1. BaPb2Te3 (P-3m1): rMS-RPBEl mh* (harmonic average over directions) 0.340 m0
2. Hf5Mn4Cu (P4/mmm): PBEsol C44 42.09 GPa, Voigt-Reuss-Hill Poisson ratio ν_VRH 0.349, longitudinal sound velocity vl (polycrystalline) 4.300 km s⁻¹, polycrystalline transverse sound velocity 2.069 km s⁻¹, Debye temperature ΘD from the average sound velocity 277.9 K
3. Cu5RuAl6 (Cmmm): r2SCAN enthalpy of formation -0.4 eV atom⁻¹
4. tetragonal Pd₈Cu (#139): WC volume per atom 14 Å3/atom
5. tetragonal YbScRh₂Te₂ (#115), +1% biaxial strain parallel to (001): PET-OMat-S (machine-learned potential) energy relative to the unstrained structure 2.413 meV per atom, mean in-plane stress σ∥ (positive = tensile) 1.713 GPa
6. tetragonal Y₂MnPt₉ (#139): PET-OMat-S (machine-learned potential) (remark: not the ground state) softest optical mode frequency at q = 0 (negative if unstable) -27.14 1/cm
7. triclinic CrPt₄ (#2), -2.4% biaxial strain parallel to (100): LDA magnetic moment 0.0 Bohr magnetons per atom
8. tetragonal Rh₃Ni₃Ru₂Al₈ (#123), +1% biaxial strain parallel to (001): HISS volume per atom 13 Å3/atom
9. LiLa2AuO2Se2 (P-4m2): PBEsol (remark: doubtful) static dielectric constant 22
10. Hf3TaAl2C2 (P-3m1), P-3m1 order with 17% unlike pairs: PET-OMAD-S (machine-learned potential) bulk modulus B 139 GPa
11. cubic W₂CrMn (#225): r2SCAN volume per atom 13 Å3/atom
12. monoclinic CuNbO₃ (#14): r2SCAN (remark: doubtful) mh* (harmonic average over directions) 2.451 m0
13. monoclinic Y₂CoIr₂Pd (#12): PBEsol (remark: not the ground state) volume per atom 17 Å3/atom
14. trigonal Li₂Ti₇Nb₆O₃₀ (#143): PBEsol (remark: doubtful) CBM effective mass 1.98 m0
15. rhombohedral Sr₃Bi₂Se₄Te₂ (#166): optB88-vdW volume per atom 32 Å3/atom
16. Cs2SrSnGeTe4 (Cm), on the lattice of Cs2SrSnGeSe4: GW (G0W0 from r2SCAN) calculated band gap Eg 1.5 eV
17. NaInHfF6 (P312): r2SCAN volume per atom 18 Å3/atom
18. orthorhombic C₂Cl₃N (#36), at p = 3 GPa: r2SCAN+D3(BJ) (remark: doubtful) CBM effective mass 1.73 m0
19. orthorhombic AgCuAuSn (#47): PET-OMat-S (machine-learned potential) softest optical mode frequency at q = 0 (negative if unstable) 40.39 1/cm
20. rhombohedral Mn₂O₃ (#148), -3% biaxial strain parallel to (0001): r2SCAN magnetic moment 1.6 Bohr magnetons per atom
21. trigonal Zr₂C (#164): HSEsol near-Fermi-level density of states (DOS, window half-width ≈ 0.2 eV) 0.396 states/eV per atom, average electron speed at the Fermi level 4.317 10⁵ m/s
22. orthorhombic Mg₃MnO₄ (#47): HSE06 enthalpy of formation -2.6 eV atom⁻¹
23. rhombohedral TiNb₅Ge₃ (#146): r2SCAN volumetric mass density 7.413 g cm⁻³, ⟨dNN⟩ 2.593 angstrom, lattice constant a 5.845 angstrom, unit cell dimension c 16.59 angstrom, average nearest-neighbor distance at the 6-coordinate Ge site 2.604 angstrom
24. orthorhombic Mn₃Fe₂Ni₂ (#44), at p = 10 GPa: PBEsol (remark: doubtful) volume per atom 10 Å3/atom
25. VTe5 (Cmcm): rVV10 (remark: without LO-TO splitting) maximum zone-center phonon frequency (no LO-TO splitting) 235 1/cm
26. monoclinic Al₂Se₃S₂ (#8), uniaxially strained by +1% along [010]: optB88-vdW mh* (harmonic average over directions) 2.530 m0
27. tetragonal Ba₂LaSbO₆ (#123): MACE-MPA-0 (machine-learned potential) enthalpy of formation -2.6 eV atom⁻¹
28. cubic K2TeBr6 (Fm-3m), -3% uniaxial strain along [001]: evGW@r2SCAN calculated band gap Eg 3.7 eV [experiment: unstrained K2TeBr6 (P21/c): optical gap = 2.17 eV (optical)]
29. orthorhombic WMo₃S₆Se₂ (#44): optB88-vdW mh* (harmonic average over directions) 0.793 m0
30. trigonal AgAu₅Ga₂Bi₂ (#156): PET-OMat-S (machine-learned potential) (remark: without LO-TO splitting) maximum zone-center phonon frequency (no LO-TO splitting) 167 1/cm
31. tetragonal Pd₁₂Ag₃Sn (#123): MACE-MPA-0 (machine-learned potential) softest optical mode frequency at q = 0 (negative if unstable) 49.38 1/cm
32. rhombohedral MoPd₄ (#166): MACE-MPA-0 (machine-learned potential) modulus of rigidity (Hill average) 59.41 GPa, E_VRH 159.9 GPa, C11 270.3 GPa, C12 141.5 GPa, C13 101.8 GPa, C33 320.9 GPa